## Se<sub>2</sub>TlY in R-3m, No. 166, (0001) surface
r²SCAN+rVV10 results
surface energy: 0.33 J/m²

## (100) Cs₂NaAsBr₆ surface in Fm3̄m
r²SCAN+rVV10 results
surface energy: 0.25 J/m²

## hetaerolite (Mn<sub>2</sub>O<sub>4</sub>Zn)
DFT-HSE06 results
calculated E<sub>g</sub> (direct): 3.09 eV
measured: band gap 1.7 eV (spinel, p-type)

## Cu<sub>5</sub>Sn<sub>2</sub>Te<sub>7</sub> in C2, No. 5
DFT-r2SCAN results
formation enthalpy: -0.18 eV per atom

## TlNbS2 in P-6m2
DFT-r2SCAN results
V/N: 20.8 Å3/atom

## BaMnO<sub>7</sub>P<sub>2</sub> in P2<sub>1</sub>/c, No. 14
r²SCAN+U results
formation enthalpy: -2.80 eV per atom

## Cs3O in P63/mcm
rev-vdW-DF2 results
calculated E<sub>gap</sub>: 0.00 eV

## Ca2Au6Si3 in P-62m
DFT-r2SCAN results
maximum zone-center phonon frequency without the nonanalytic correction: 339 1/cm
frequency of the lowest-lying optical mode: 44 1/cm
vibrational frequency of calcium moving in phase with its own copies: 157.6 1/cm

## Ca<sub>3</sub>Ge<sub>3</sub>O<sub>12</sub>Sc<sub>2</sub> in Ia-3d, No. 230
DFT-HSE06 results
calculated E<sub>g</sub> (direct): 5.54 eV

## Mg2Tl in P-62m, (20-21) surface
DFT-r2SCAN results
surface energy: 0.62 J/m²

## Si<sub>2</sub>TaTi<sub>2</sub> in P4/mbm, No. 127
DFT-r2SCAN results
formation enthalpy: -0.79 eV per atom

## AsMgPt<sub>5</sub> in P4/mmm, No. 123
DFT-r2SCAN results
TDDFT absorption depth at 30.4 nm: 12.1 nm
TDDFT absorption depth at 58.4 nm: 6.2 nm
TDDFT reflectance at 30.4 nm: 1.64 %
TDDFT reflectance at 58.4 nm: 16.9 %

## KPb<sub>4</sub>S<sub>5</sub> in I4/m, No. 87
r²SCAN+rVV10 results
B<sub>0</sub>: 51 GPa

## Ba<sub>2</sub>HfS<sub>4</sub> in I4/mmm, No. 139
DFT-r2SCAN results
crystallographic density D<sub>x</sub>: 4.99 g/cm^3
energy above the lowest-energy combination of other phases: -3 meV per atom
cohesive energy of the solid: 5.42 eV per atom

## Au<sub>2</sub>Ca in Imma, No. 74, (031) surface
r²SCAN+rVV10 results
surface energy: 1.07 J/m²

## LaSc3Te6 in P21/m, temperature: 300, mass of: Te, mass: 32.0
Boltzmann equation in r²SCAN+rVV10, with Te's mass set to 32 results
share of κ<sub>lat</sub> due to interband phonon tunnelling at 300 K (r2SCAN, Boltzmann equation, mass substitution on one element): 9.77 %
Γ<sub>4ph</sub>/Γ<sub>total</sub> of heat-carrying phonons at 300 K (r2SCAN, BTE, mass of one element changed): 5.3 %
mean free path Λ<sub>50</sub> at which the normalized cumulative κ<sub>lat</sub> reaches 0.5 (r²SCAN BTE, one element's mass modified, T = 300 K): 28.4 nm
BTE-calculated LTC along the a axis at 300 K using r2SCAN with one element assigned a different mass: 1.32 W/mK
phonon thermal conductivity along the b axis at T = 300 K from r²SCAN Boltzmann transport calculations with the mass of one atomic species modified: 3.20 W/mK
lattice thermal conductivity along the c axis at 300 K (BTE, r2SCAN, one element's mass modified): 2.04 W/mK

## Ag2SiS3 in P21/c
r²SCAN, Reuss's bound at 300 K results
r2SCAN Reuss-averaged bulk modulus at 300 K: 37.8 GPa

## Fe<sub>17</sub>Th<sub>2</sub> in R-3m, No. 166
DFT-r2SCAN results
crystallographic density D<sub>x</sub>: 8.75 g/cm^3
energy above the lowest-energy combination of other phases: 13 meV per atom
cohesive energy of the solid: 4.79 eV per atom
total DOS at the Fermi energy: 0.63 per eV per atom

## Be<sub>2</sub>SeTe in P-4m2, No. 115
r²SCAN+rVV10 results
V/N: 19.7 Å3/atom

## Cu<sub>2</sub>HoIn in Fm-3m, No. 225
DFT-PBEsol results
crystallographic density D<sub>x</sub>: 9.83 g/cm^3
energy above the lowest-energy combination of other phases: 29 meV per atom
total DOS at the Fermi energy: 0.34 per eV per atom

## C40 Si<sub>2</sub>Ta, (10-11) surface
r²SCAN+rVV10 results
electron work function: 4.71 eV
measured: Si2Ta (P6422): work function 4.75 eV

## ordered chalcopyrite P<sub>2</sub>SnZn
DFT-HSE06 results
calculated E<sub>gap</sub>: 1.68 eV
measured: band gap 1.68 eV

## MnCu3 in Pm-3m, (221) surface
DFT-r2SCAN results
surface energy: 1.64 J/m²

## Ag<sub>2</sub>Y<sub>3</sub> in P4/mbm, No. 127, no spin
r²SCAN+rVV10 results
crystallographic density D<sub>x</sub>: 6.22 g/cm^3
cohesive energy of the solid: 4.08 eV per atom
total DOS at the Fermi energy: 1.572 per eV per atom

## Sr2MnS3 in Pnma
Boltzmann equation in r²SCAN+rVV10 results
Wigner coherence term as a fraction of the total lattice thermal conductivity at 300 K (r2SCAN, Boltzmann transport): 7.25 %
average relative linewidth ⟨Γ/ω⟩ at 300 K from the r2SCAN phonon Boltzmann equation: 1.59 %

## CaHgIn<sub>2</sub> in I4/mmm, No. 139
DFT-r2SCAN results
V/N: 25.2 Å3/atom

## Nb<sub>5</sub>Se<sub>8</sub>Sn in C2/m, No. 12
DFT-r2SCAN results
shear modulus: 33 GPa
Young's modulus E: 87 GPa

## Al<sub>2</sub>B<sub>2</sub>Mn<sub>3</sub> in Cmmm, No. 65
DFT-r2SCAN results
formation enthalpy: -0.35 eV per atom

## GeO<sub>8</sub>Ti<sub>3</sub> in Amm2, No. 38
DFT-r2SCAN results
minimum principal strain per unit electric field along the polar axis: -9.2 pC/N
largest squared coupling factor of the thickness-shear mode: 10.9 %
largest transverse piezoelectric stress coefficient e<sub>31</sub>,f of a film clamped in plane: 3.28 C/m2
maximum energy harvesting figure of merit e<sub>31</sub>,f²/ε: 16.6 GPa

## Hf<sub>2</sub>Sb<sub>3</sub>Te in Cm, No. 8
r²SCAN+rVV10 results
net magnetic moment μ: 0.00 Bohr magnetons per atom

## O<sub>7</sub>Sb<sub>2</sub>Sr<sub>2</sub> in Imma, No. 74
DFT-HSE06 results
formation enthalpy: -2.15 eV per atom

## Ti3W2O12 in Pbcn
r²SCANh, of the electrons alone, at long wavelengths results
Δn: 0.058
refr. index: 2.063